With hybrid DFT (HSE06), we obtain for CuGaAs2Se2 (space group Cm) a computed direct band gap of 1.52 eV.
With hybrid DFT (HSE06), we obtain for Zn2SiO4 phase II a computed direct band gap of 4.81 eV. When Zn2SiO4 (willemite, R-3) is measured, the band gap is 5.4 eV.
With hybrid DFT (HSE06), we obtain for CO2 (space group No. 46) a computed direct band gap of 6.16 eV.
With hybrid DFT (HSE06), we obtain for PaGdO4 (space group No. 166) a computed direct band gap of 5.04 eV.
With DFT (r2SCAN), we obtain for CsMgB3F12 (space group No. 148) a computed direct band gap of 9.01 eV.
With hybrid DFT (HSE06), we obtain for BiCuP2Se6 (space group R-3) a computed direct band gap of 2.01 eV. Experiment gives BiCuP2Se6 (P-31c) a band gap of 1.2 eV (powder, 295 K, diffuse reflectance).
With hybrid DFT (HSE06), we obtain for Al2SeO6 (space group No. 18) a computed direct band gap of 4.96 eV and a density of 4.78 g/cm3.
Calculations on CaNiMoO4(O2) (space group P-1) with r2SCAN+U yield a computed direct band gap of 1.46 eV.
With hybrid DFT (HSE06), we obtain for ZnNa2H2O (space group No. 36) a computed direct band gap of 4.43 eV.
With hybrid DFT (HSE06), we obtain for CuFeRh2O5 (space group P-6m2) a computed direct band gap of 1.60 eV, a density of 6.68 g/cm3 and a formation energy ΔEcp relative to the most competing phases of 21 meV atom⁻¹.
Calculations on WNiCu2S5 (space group No. 72) with HSE06+D3 yield a computed direct band gap of 1.71 eV and a density of 4.90 g/cm3.
Calculations on RbSrFe3O6 (space group P21) with r2SCAN+U yield a computed direct band gap of 2.88 eV.
With hybrid DFT (HSE06), we obtain for MgGeP2 (space group No. 33) a computed direct band gap of 2.38 eV. As measured, MgGeP2 (sphalerite, F-43m) has a band gap of 2.0 eV.
With hybrid DFT (HSE06), we obtain for Fe2AgLiTe4 (space group No. 82) a computed direct band gap of 1.48 eV and a computed energy gap including spin-orbit interaction of 1.28 eV.
Calculations on NbRuLiNaO6 (space group No. 7) with hybrid DFT (HSE06) yield a computed direct band gap of 2.06 eV.
With r2SCAN+U, we obtain for ScNi2ErO5 (space group No. 2) (remark: 4f levels left out) a computed direct band gap of 2.69 eV.
With hybrid DFT (HSE06), we obtain for CaPbO3 (space group Pnma) a computed direct band gap of 1.71 eV and a computed energy gap including spin-orbit interaction of 1.69 eV.
With r2SCAN+U, we obtain for GaSc2FeCoO7 (space group No. 51) a computed direct band gap of 2.25 eV.
With DFT (r2SCAN), we obtain for HfZn2O4 (space group No. 91) a computed direct band gap of 3.44 eV.
Calculations on HfCa4As4 (space group No. 8) with DFT (r2SCAN) yield a computed direct band gap of 0.27 eV.
With hybrid DFT (HSE06), we obtain for ZrP2S6 (space group No. 84) a computed direct band gap of 2.83 eV.
Calculations on Sr2FeRuO6 (space group Fm-3m) with hybrid DFT (HSE06) yield a computed direct band gap of 2.37 eV.
Calculations on NbVS4 (space group Pmmn) with hybrid DFT (HSE06) yield a computed direct band gap of 0.76 eV.
Calculations on B21C2 (space group C2/m) with hybrid DFT (HSE06) yield a computed direct band gap of 1.82 eV.
With r2SCAN+rVV10, we obtain for BeCd2HgTe4 (space group No. 82) a computed direct band gap of 1.23 eV.
With hybrid DFT (HSE06), we obtain for Y4Be4B4O20H8 (space group No. 1) a computed direct band gap of 6.52 eV.
Calculations on AlAgFr2F6 (space group No. 166) with HSEsol yield a computed direct band gap of 5.17 eV, a density of 6.59 g/cm3 and a formation energy ΔEcp relative to the most competing phases of -28 meV atom⁻¹.
Calculations on AgCaLi3SeI4 (space group No. 156) with hybrid DFT (HSE06) yield a computed direct band gap of 3.61 eV and a computed energy gap including spin-orbit interaction of 3.32 eV.
With hybrid DFT (HSE06), we obtain for Cu2HoO4 (space group No. 15) (remark: 4f levels left out) a computed direct band gap of 2.15 eV.
With r2SCAN+U, we obtain for V2LaRaO6 (space group No. 129) a computed direct band gap of 0.88 eV.
With r2SCAN+rVV10, we obtain for HgMg4O5 (space group No. 166) a computed direct band gap of 2.46 eV.
Calculations on Sn2MgAs2 (space group No. 5) (spin-unpolarized) with r2SCAN+rVV10 yield a computed direct band gap of 0.54 eV.